formula  space group  theory  volume [Å³/atom]  expt.
monoclinic Cs<sub>4</sub>PbO<sub>4</sub>  P2<sub>1</sub>/c  r2SCAN+rVV10  25.9  volume = 26.64 Å³/atom (diffraction)